Calculated properties

Calculations on Bi2 Se9 Sr9 Y2 (space group No. 12) with r²SCAN yield a volume of 31.1 Å³/atom.

Calculations on Mg15 O48 Os1 Ti16 (space group No. 146) with r²SCAN yield a volume of 10.2 Å³/atom.

Calculations on Na1 P1 Sn1 (space group No. 186) with r²SCAN+rVV10 yield a volume of 25.8 Å³/atom.

Calculations on Y2O3 (yttrium sesquioxide) (space group No. 137) with r²SCAN yield a volume of 15.4 Å³/atom. Measurements on Y2O3 (Ia-3) find a volume of 14.91 Å³/atom (diffraction).

Calculations on Ca1 Na1 Sb1 (space group No. 189) with r²SCAN+rVV10 yield a volume of 28.5 Å³/atom.

With r²SCAN, we obtain for Cu7Hf16N16Se12 (space group R3m) a volume of 15.2 Å³/atom.

Calculations on Pm31MgN31S (space group I4mm) with r²SCAN yield a volume of 16.7 Å³/atom.

With r²SCAN+rVV10, we obtain for Cs1 Ge2 Nb8 Te8 (space group No. 89) a volume of 27.7 Å³/atom.